{"formula": "W2S3Te", "sg": "P3m1", "xc": "rev-vdW-DF2", "E_f [eV/atom]": -0.68}
{"formula": "M'-LuTaO4", "sg": "P2/c", "experimental value": "volume 11.92 Å³/atom (diffraction)", "xc": "LAK", "V/N [Å³ per atom]": 12.2}